## silver orthovanadate (space group C2/c)
r2SCAN+rVV10 results
theoretical Eg: 1.1 eV

## EuBi2O4Br (space group P4/mmm)
PBE results
cell volume per atom: 18 Å³/atom
observed: volume 17.46 Å³/atom (diffraction)

## cesium europium bromide (space group Pnma)
r2SCAN+rVV10 results
theoretical Eg: 1.3 eV
observed: optical gap 2.9 eV (powder, diffuse reflectance)

## Gd2ScB6 (space group P6/mmm)
PBE results
K0: 162 GPa

## LiBeN (space group P21/c), gap: HSE06, wavelength: 589, thickness: 500
r2SCAN+rVV10 with independent particles and HSE06's gap, at long wavelengths results
static refractive index in the independent-particle approximation: 1.99
independent-particle birefringence Δn in the long-wavelength limit: 0.082

## Rb2YBrF4 (space group P4/mmm)
r2SCAN results
electronic contribution to the dielectric constant from r2SCAN: 2.48

## CoMoCl5 (space group C2/m), double counting: following, kelvin: 600
PBEsol+DMFT at 600 K results
share of the density of states projected onto magnetic ions at the poorer gap edge in dynamical mean-field theory (0 if there is no gap or a wide band sets it): 46 %

## VReO4 (space group I41md)
r2SCAN+U results
calculated density: 7.79 g cm⁻³
total DOS at the Fermi energy: 0.154 per eV per atom

## Na2Ba2SnO5 (space group P4/mmm)
r2SCAN results
theoretical Eg: 2.4 eV

## Na2Mn3O7 (space group P-1)
r2SCAN+U results
remark: the magnetic order is undecided
magnetic moment per atom: 0.8 μB/atom

## Cs2LiAl3F12 (space group R-3m)
r2SCAN0 results
E_form: -3.8 eV per atom

## ZrMnIr2 (space group P4/mmm)
r2SCAN results
K0: 210 GPa